Computed values

wurtzite BeTe (#186), (0001) in-plane biaxial strain of -1.5% by GFN1-xTB (tight binding) => cell volume per atom 20.9 A^3/atom
WP2 (C2/m), -2.4% uniaxial strain along [001] by DFT (PBE) => density of states within about 0.2 eV of the Fermi energy 0.333 states/eV per atom, energy difference ΔE with respect to the unstrained lattice 7.749 meV per atom, uniaxial stress σ (positive in tension) -6.611 GPa
BiBr3 (#182), (0001) in-plane biaxial strain of -4.5% by PET-OMat-S+D3(BJ) (machine-learned potential) => energy difference ΔE with respect to the unstrained lattice 16.63 meV per atom, half-trace of the in-plane stress tensor (compression negative) -1.916 GPa
TaW4N5 (#166), under 8 GPa by DFT (LDA) => density of states within about 0.2 eV of the Fermi energy 0.644 states/eV per atom
HfZr3S8 (P4/mmm), at 5 GPa by DFT (PBEsol) => density of states within about 0.4 eV of the Fermi energy 0.260 states/eV per atom
MgTi2S2Se2 (#12) by DFT (PBEsol) => cell volume per atom 18.4 A^3/atom
SrFe2ZrO6 (P4/mmm) by DFT (r2SCAN) => net magnetic moment μ 0.59 μB per atom
2H-CuInO2 (#194), (11-20) in-plane biaxial strain of +1.6% by PET-MAD-S 1.6+D3(BJ) (machine-learned potential) (remark: without LO-TO splitting) => top zone-centre optical mode 692 cm-1; vs experiment: unstrained CuInO2 (3-layer polytype, R-3m): highest zone-centre phonon = 678 cm⁻¹ (powder, Raman)
NiPt7Si8 (#6) by DFT (PBE) => ⟨d⟩ from the Ni site to its 10 NNs 2.617 Å
Li3Pb (#225), lattice parameters set to Li3Ge values by PET-OMAD-S (machine-learned potential) => G_Hill 23.02 GPa, polycrystalline Young's modulus (Hill) 60.76 GPa, elastic stiffness c11 68.02 GPa, elastic stiffness c12 50.12 GPa, elastic stiffness c44 42.43 GPa, Poisson's ratio νH in the Hill approximation 0.320
K2TaNbO6 (#99) by GW (G₀W₀@PBEsol) => calculated energy gap 2.78 eV; vs experiment: KTa0.5Nb0.5O3 (alloy): band gap = 3.6 eV
γ′-WCo3 by DFT (PBEsol) => elastic stiffness c12 222.2 GPa, elastic stiffness c44 209.9 GPa, maximum spin magnetic moment on a single atom 0.229 Bohr magnetons, Poisson's ratio νH in the Hill approximation 0.265, polycrystalline longitudinal sound velocity 6.304 km/s, S-wave velocity of the polycrystalline material 3.565 km/s
MgSn2O5 (#63) by DFT (PBE) => E_f -1.89 eV per atom
K2TlIn (F-43m) by PET-OMat-S (machine-learned potential) => E_f -0.06 eV per atom
BaAg2As2 (#139), uniaxial strain ε = +3% along [100] by DFT (PBEsol) => c lattice constant 11.01 Å, D_calc 7.288 g/cm3, average nearest-neighbor distance 2.810 Å, shortest As–neighbor distance in the first coordination shell 2.604 Å, maximum first-shell bond length around arsenic 2.724 Å, mean transverse normal strain -0.883 %; vs experiment: unstrained BaAg2As2 (I4/mmm): a = 4.603, c = 10.867 Å (single crystal, 295 K, single-crystal and powder X-ray diffraction)
NbMo2CN2 (#187), (11-20) in-plane biaxial strain of -0.5% by DFT (PBEsol) => εzz (z normal to the (11-20) plane) 0.284 %
B8P3As2Sb3 (P3m1) by DFT (PBE) => cell volume per atom 14.7 A^3/atom
In3GaSe3S (#156) by DFT (LDA) (remark: without LO-TO splitting) => top zone-centre optical mode 286 cm-1
PbZrO3 (#99) by DFT (PBEsol) => average electron effective mass 0.33 m₀
WTe2, two-dimensional structure, uniaxially strained in-plane by -1.6%, normal to a shortest lattice vector by r²SCAN+rVV10 => energy difference ΔE with respect to the unstrained lattice 2.889 meV per atom, uniaxial stress as force per unit width (positive for tension) -1.587 N/m
Sr2ZrSi2O8 (#100) by DFT (r2SCAN) => average electron effective mass 0.50 m₀
willemite-II Si3N4 (I-43d) by PW91 => cell volume per atom 9.8 A^3/atom; vs experiment: Si3N4 (P63/m): volume = 10.40 Å³/atom (295 K, diffraction)
TiSiN2O (Cc) by vdW-DF-C09 => reciprocal of the direction-averaged inverse hole effective mass 2.035 m₀
B12PbSn (#123) by DFT (LDA) (remark: doubtful) => average electron effective mass 0.26 m₀
CdSnO3 (Cm) by DFT (PBE) (remark: doubtful) => reciprocal of the direction-averaged inverse hole effective mass 0.360 m₀
AuGaSTe (#160) by DFT (PBE) (remark: doubtful) => c lattice constant 20.64 Å, d_avg (Ga site to first-shell neighbours) 2.288 Å
VMoS2Se2 (#156), (0001) in-plane biaxial strain of +1.5% by optB88-vdW => calculated energy gap 0.00 eV
Bi2O3 (#43) by HSEsol => calculated energy gap 2.27 eV; vs experiment: Bi2O3 (phase not stated): band gap = 2.8 eV (n-type)
Mg3ZnO4 (#221) by revPBE+D3(BJ) => cell volume per atom 9.6 A^3/atom
HfW2TiO8 (P2/m), -1.2% biaxial strain in the (001) plane by DFT (PBE) => density of states within about 0.4 eV of the Fermi energy 0.512 states/eV per atom
HfMo2N3 (#164) by DFT (PBEsol) => D_calc 11.03 g/cm3, average nearest-neighbor distance 2.183 Å, a-axis lattice constant 2.890 Å, c lattice constant 17.16 Å
RhIrO4 (#65), uniaxial strain ε = +0.8% along [001] by DFT (LDA) => density of states within about 0.2 eV of the Fermi energy 0.507 states/eV per atom